Computed values

Q: What does HSE give for BaO3Pt in Cmcm (on the lattice of SrPtO3)?
A: The computed band gap is 2.57 eV.

Q: What does r²SCAN give for HfRh2Ga in I4/mmm?
A: The resistivity times mean free path, ρλ (along c) is 5.886 10⁻¹⁶ Ω m².

Q: What does r²SCAN give for CrCo8 in I4/mmm (remark: doubtful: the cell isn't fully relaxed)?
A: The volume is 10.9 Å³ per atom.

Q: What does MACE-MPA-0 (machine-learned potential) give for HfMn4Zn in F-43m?
A: The Poisson's ratio (Hill average) is 0.313, the longitudinal speed of sound in a polycrystal is 4.930 km/s, the transverse speed of sound in a polycrystal is 2.572 km/s and the elastic Debye temperature is 362.3 K.

Task: estimate the HISS result for BaHgIn3 in I-4m2.
Answer: computed band gap 0.00 eV

Q: What does HSE give for Al2AsIn3Sb4 in R3m (at 1.5 GPa)?
A: The computed band gap is 0.42 eV.

Task: estimate the r²SCAN result for CsLiCu2Br4 in I222.
Answer: volume 32.3 Å³ per atom

Task: estimate the r²SCAN+D3(BJ) result for BClBrI in P21/m.
Answer: electron effective mass 2.11 electron masses

Q: What does r²SCAN+D3(BJ) give for MnS6V2 in C2/m?
A: The computed band gap is 0.00 eV.

Q: What does GGA-PBEsol give for InNaS2 in R3m?
A: The computed smallest direct gap is 1.888 eV.

Q: What does PBEsol+D4 give for infinite-layer BaCuO2?
A: The formation energy is -1.70 eV per atom.

Task: estimate the PBEsol+D3(BJ) result for CsHI2 in I4/mcm.
Answer: hole mass (harmonic mean over directions) 0.724 m_e

Q: What does r²SCAN give for HfSe in P-6m2?
A: The density of states within about 0.2 eV of the Fermi level is 0.072 states/eV per atom.

Q: What does revTPSS give for Y2Zn in P4/mmm (remark: doubtful: it includes the strain energy of another functional's geometry)?
A: The formation energy is -0.22 eV per atom.

Q: What does rVV10 give for HfSe4Ti in C2/m?
A: The volume is 24.2 Å³ per atom.

Task: estimate the HSE result for Cu2SSeSnTe in P21.
Answer: computed band gap 0.60 eV

Q: What does DFT-LDA give for CaCoH6Na in F-43m?
A: The electron effective mass is 0.64 electron masses.

Task: estimate the r²SCAN result for CdS3TeZn3 in P3m1 (-1.5% uniaxial strain along [1-100]).
Answer: computed smallest direct gap 0.562 eV

Task: estimate the PBEsol+SOC result for CsCl-type CoSi (+0.5% uniaxial strain along [001]).
Answer: density of states within about 0.2 eV of the Fermi level 0.894 states/eV per atom, largest spin moment on one atom 0.471 μB and largest orbital moment on one atom, in size 0.013 μB

Task: estimate the SOGGA result for Ga3LaNi in I4mm.
Answer: computed band gap 0.00 eV

Task: estimate the r²SCAN result for HgMgTe4Zn2 in P-4m2.
Answer: lowest optical phonon at the zone centre (negative if imaginary) 26.64 cm⁻¹

Q: What does HSE give for PtAl4Si in R-3m?
A: The computed band gap is 0.00 eV.

Task: estimate the PET-OMAD-S (machine-learned potential) result for CaIn3Pd4 in Im-3m.
Answer: volume 17.7 Å³ per atom

Task: estimate the BEEF-vdW result for MoPdTa2 in P4/mmm (remark: without LO-TO splitting).
Answer: highest zone-center phonon 233 cm⁻¹

Q: What does HSE give for Gd3OZr in P-4m2 (-3% uniaxial strain along [001])?
A: The volume is 23.7 Å³ per atom.

Q: What does GGA-PBEsol give for Pt5Ti3 in P4/mmm?
A: The volume is 15.3 Å³ per atom.
Experimentally, Pt5Ti3 (Ibam) has a volume of 15.21 Å³/atom (diffraction).

Q: What does SevenNet-l3i5 (machine-learned potential) give for Pt2Ge in I4/mmm?
A: The volume is 17.4 Å³ per atom.

Q: What does HSE give for Ba4CaTe5 in I4/mmm?
A: The lowest optical phonon at the zone centre (negative if imaginary) is 26.74 cm⁻¹.

Task: estimate the GGA-PBEsol result for BiClI2Mg3 in Pm (remark: without LO-TO splitting).
Answer: highest zone-center phonon 287 cm⁻¹

Task: estimate the r²SCAN result for Ag2BeS4Si in I-4.
Answer: density 4.140 g/cm³, mean distance to the nearest neighbour 2.232 Å, lattice constant a 5.628 Å, lattice constant c 9.651 Å and mean distance from the Si site to its 4 nearest neighbours 2.138 Å

Task: estimate the rMS-RPBEl result for Cu3Au-type HfIr3.
Answer: density of states within about 0.2 eV of the Fermi level 0.664 states/eV per atom and mean Fermi velocity 5.098 10⁵ m/s

Task: estimate the SOGGA result for Ge5Si in I-4m2 (+0.8% biaxial strain in the (001) plane).
Answer: volume 22.2 Å³ per atom